Calculated properties

formula, symmetry, system, lab value, theory, volume [Å³/atom]
orthorhombic GeO₂, C222₁, -, GeO2 (P42/mnm): volume = 9.23 Å³/atom (diffraction), PBE, 17
rhombohedral MgZnO₂, R3̄m, -2% [11̄00] uniaxial strain, -, PET-OMAD-S (machine-learned potential), 9
B2 MnZn, -, "biaxial ε_∥ = -1.2%, (001) plane", unstrained MnZn (Pm-3m): volume = 14.47 Å³/atom (diffraction), PET-OMat-S (machine-learned potential), 14
rhombohedral AlGaO₃, R3c, "biaxial ε_∥ = +3.6%, (0001) plane", -, PBE, 10
monoclinic HfTiO₄, P2₁/m, -, -, PBE, 11
HfZrO4, Pc, -0.8% uniaxial strain along [001], -, SevenNet-0 (machine-learned potential), 11
cubic MgZnSc₄O₈, F4̄3m, -, -, PBEsol, 12
hexagonal LaY₂, P6̄m2, +1.2% [112̄0] uniaxial strain, -, PET-OMAD-S (machine-learned potential), 32
Cr2MoN3, P-3m1, -, -, PBEsol, 9
spinel CoRh₂O₄, -, "biaxial ε_∥ = -1%, (001) plane", -, PBEsol, 11
monoclinic Sn₂SeTe₃, Pm, -, -, PW91, 33
Cu3Bi2PS6, P-3m1, -, -, PBE, 19
MoSiC2, P-4m2, +2% biaxial strain in the (001) plane, -, PBE, 12
orthorhombic BaZn₂As₂, Pnma, -1.5% [100] uniaxial strain, unstrained BaZn2As2 (Pnma): volume = 23.19 Å³/atom (diffraction), PET-OMAD-S+D3(BJ) (machine-learned potential), 21
trigonal GaAlAsSb, P3m1, -, -, MACE-MPA-0 (machine-learned potential), 26
rhombohedral B₃Al₂Sb₅, R3m, under an applied pressure of 1.5 GPa, -, PET-OMat-S (machine-learned potential), 22